When Re2P (Pnma) is measured, the bulk modulus is 304 GPa (powder). With HSE06+D3, we obtain for Re2P (Pnma, orthorhombic) a bulk elastic modulus of 368 GPa. As measured, GaP (F-43m) has a bulk modulus of 91 GPa (zincblende). Calculations on gallium monophosphide with PBEsol yield a bulk elastic modulus of 85 GPa. As measured, LiN3 (C2/m) has a bulk modulus of 19.1 GPa (equation of state). Calculations on lithium azide (C2/m, monoclinic) with optB86b-vdW yield a bulk elastic modulus of 38 GPa. When CoBr2 (P-3m1) is measured, the bulk modulus is 24.9 GPa. With r²SCAN+D4, Reuss's bound, as under hydrostatic pressure, we obtain for CdI2-type cobaltous bromide a bulk elastic modulus of 19 GPa. Measurements on Mn3O4 (I41/amd) find a bulk modulus of 137.4 GPa. Calculations on α-manganomanganic oxide with HSE06, Reuss's bound, as under hydrostatic pressure yield a bulk elastic modulus of 136 GPa. In the lab, Fe2O3 (R-3c) shows a bulk modulus of 202.7 GPa (hematite, polycrystal, 298 K, isothermal, ultrasonic interferometry). With optB88-vdW, we obtain for α-diiron trioxide (R-3c, rhombohedral) a bulk elastic modulus of 175 GPa. Calculations on HoMnO3 (P63cm) with B3LYP yield a bulk elastic modulus of 165 GPa. In the lab, In2HgTe4 (I-42m) shows a bulk modulus of 29.9 GPa (defect stannite, single crystal, ultrasonic pulse superposition). With r2SCAN, we obtain for defect stannite In2HgTe4 a bulk elastic modulus of 28 GPa.